Computed values

compound & symmetry & case & functional & remark & effective mass of electrons [m0] & experimental value \\
\hline
Zn2AsI & R3m & - & WC & doubtful: the gap is so narrow that the bands may be inverted & 0.08 & - \\
trigonal Ge$_2$Sb$_2$S$_5$ & P-3m1 & - & PBE & - & 0.22 & - \\
orthorhombic La$_2$LuTaO$_7$ & Cmmm & - & PBE & - & 0.55 & - \\
Zn3InGaO6 & R3m & +3% uniaxial strain along [0001], other dimensions held & PBE & - & 0.15 & unstrained Zn3InGaO6 (R-3m): electron mass 0.2 m_e (Seebeck coefficient against carrier density) \\
orthorhombic Mg$_3$HgSTe$_3$ & Pmm2 & ε_[100] = +1%, uniaxial & PBE & - & 0.16 & - \\
AlPO$_4$ tridymite & P6$_3$mc & under biaxial strain of +1.2% in the (0001) plane & PBE & - & 0.59 & - \\
tetragonal Na$_2$TaNbO$_6$ & P4/mmm & ε_[100] = -4.5%, uniaxial & PBEsol & doubtful & 0.38 & - \\
monoclinic SnSi$_5$C$_6$ & C2 & - & GFN1-xTB (tight binding) & doubtful & 0.43 & - \\
cubic perovskite KPbBr$_3$ & - & - & BLYP & - & 0.22 & - \\
Pb2ZrTiO6 & P4mm & - & PBEsol & doubtful & 0.83 & - \\
tetragonal TlAlH$_4$ & I4/mcm & under biaxial strain of +1.5% in the (001) plane & GLLB-SC & - & 0.31 & - \\
rhombohedral CdP$_2$SnS$_6$ & R-3 & ordered, space group R-3, 100% unlike pairs & optB88-vdW & - & 0.49 & - \\